Computed values

Compound	Symmetry	Functional	Volume [Å³/atom]	experimental value
Cd$_{3}$Bi$_{2}$O$_{6}$	P$\bar{1}$	DFT-r2SCAN	16	-
HgSb$_{2}$O$_{6}$	P$\bar{3}$1m	HSEsol	13	-
Ag$_{2}$Ti$_{3}$B$_{4}$	P$\bar{3}$m1	DFT-r2SCAN	12	-
chalcostibite CuSbS2	Pnma	rev-vdW-DF2	21	volume 20.69 Å³/atom (diffraction)
W$_{12}$RuMg$_{11}$O$_{48}$	P2	r2SCANh	11	-
PbBaTeIF	P4/nmm	optB86b-vdW	32	-
Zr$_{2}$Hf$_{6}$Si$_{7}$S$_{3}$	Cmcm	DFT-r2SCAN	17	-
WTe	P6$_{3}$/m	r2SCAN+rVV10	27	-